Computed values

[r2SCAN+rVV10] Br5 N1 O1 Rb2 Ru1 [Pnma]: bulk elastic modulus = 17 GPa
[r²SCAN] N4 Sc5 Zr1 [Cm]: heat of formation = -1.7 eV atom⁻¹
[r2SCAN+rVV10] Ca1 Pt2 Zn2 [I4/mmm]: shear modulus = 39 GPa, elastic modulus = 105 GPa
[r²SCAN] CuGe12Si16P3 [P1]: heat of formation = 0.0 eV atom⁻¹
[r2SCAN+U] Ba7 O48 Te1 W16 [P1]: volume per atom = 15 Å³/atom
[r²SCAN] (100)-oriented Ge11 N16 Sn1 surface [Pm]: surface energy = 1.6 J/m2
[r²SCAN] Ba7SrTi8O24 [I4mm], (110) surface: surface energy = 1.3 J/m2
[r2SCAN+rVV10] In1 Pt2 Te3 [P-3m1]: ρ_calc = 9.87 g cm⁻³, signed distance to the hull of all other phases (positive above) = -2 meV atom⁻¹, crystal binding energy relative to isolated atoms = 4.18 eV atom⁻¹, DOS at the Fermi level = 0.26 per eV per atom
[r²SCAN] C1 Lu3 Si1 [Cmcm]: shear modulus = 64 GPa, elastic modulus = 157 GPa
[r²SCAN] orthorhombic calcium titanium oxide [Pnma], no spin: volume per atom = 11 Å³/atom; vs measured: CaTiO3 (Pnma): volume 11.18 Å³/atom (diffraction)
[r²SCAN] (130)-oriented Co2 Er2 Fe1 surface [Cmce]: surface energy = 1.6 J/m2
[r²SCAN] In1 Sn1 Zr1 [Cmcm]: ρ_calc = 7.91 g cm⁻³, signed distance to the hull of all other phases (positive above) = 6 meV atom⁻¹, crystal binding energy relative to isolated atoms = 4.20 eV atom⁻¹, DOS at the Fermi level = 0.46 per eV per atom
[r2SCAN+rVV10] As7 Hg8 Mn1 P8 [Cm]: heat of formation = 0.1 eV atom⁻¹
[r²SCAN] (001)-oriented O9 Pb3 Ti2 Zr1 surface [Pmm2] (remark: may be polar): surface energy = 1.4 J/m2
[r²SCAN] Ba16 Mo1 O48 Ti12 Zr3 [Cm]: ρ_calc = 6.07 g cm⁻³, signed distance to the hull of all other phases (positive above) = 4 meV atom⁻¹, crystal binding energy relative to isolated atoms = 6.49 eV atom⁻¹
[G0W0@r2SCAN (with r2SCAN's spin-orbit coupling added)] As1 Sb1 Se3 [P21/c]: computed direct bandgap Eg,dir (G0W0 with SOC) = 1.97 eV, computed minimum direct gap minus fundamental gap from G0W0 with spin-orbit coupling = 0.05 eV
[r2SCAN+rVV10] (010)-oriented Hf1 S6 Zr3 surface [C2/m]: work function = 4.1 eV
[HSE06] alpha-zinc diphosphide: computed energy band gap = 2.2 eV; vs measured: band gap 2.18 eV (single crystal, 293 K)
[r²SCAN] Nd2O2(O2) [C2/m]: volume per atom = 15 Å³/atom
[r²SCAN] Ag24 Br1 F7 S8 [R3]: volume per atom = 19 Å³/atom
[HSE06+D3] Ge2 Mn1 Se4 [C2/m]: maximum local magnetic moment = 4.47 Bohr magnetons, saturation magnetisation μ_0M_s = 0.00 T
[r²SCAN] (001)-oriented Dy1 Ir2 Si2 surface [I4/mmm], another cut: work function = 2.9 eV
[r²SCAN] Nb2VB6 [P6/mmm]: bulk elastic modulus = 295 GPa
[r2SCAN+rVV10] As7 In32 P24 Pt1 [Cmm2]: heat of formation = -0.3 eV atom⁻¹
[r²SCAN] (312)-oriented Au1 Sn1 Ti6 surface [Pm-3]: surface energy = 2.0 J/m2
[r²SCAN] Cu6 Pd12 Sb1 [R-3]: computed energy band gap = 0.0 eV
[r2SCAN, against HSE06's band edges] ErPO4 [I41/amd], O vacancy (remark: 4f levels left out): EC − ED of the O vacancy = 5.41 eV, energy separation between the deepest defect level and the nearest band edge = 2.67 eV, EA − EV = 7.06 eV
[r2SCAN+rVV10] Bi8 Br4 Fe1 S16 Sb3 [P-1]: net magnetic moment μ = 0.0 μ_B/atom
[r²SCAN] Mn4 P2 Sc1 [P42/mnm]: heat of formation = -0.7 eV atom⁻¹
[r2SCAN+rVV10] NaUCl6 [C2/m]: volume per atom = 28 Å³/atom
[r2SCAN+rVV10] Cd3 Mg1 S4 [Pmn21]: heat of formation = -1.0 eV atom⁻¹
[r²SCAN] NdMg12 [I4/mmm], (101) surface: surface energy = 0.8 J/m2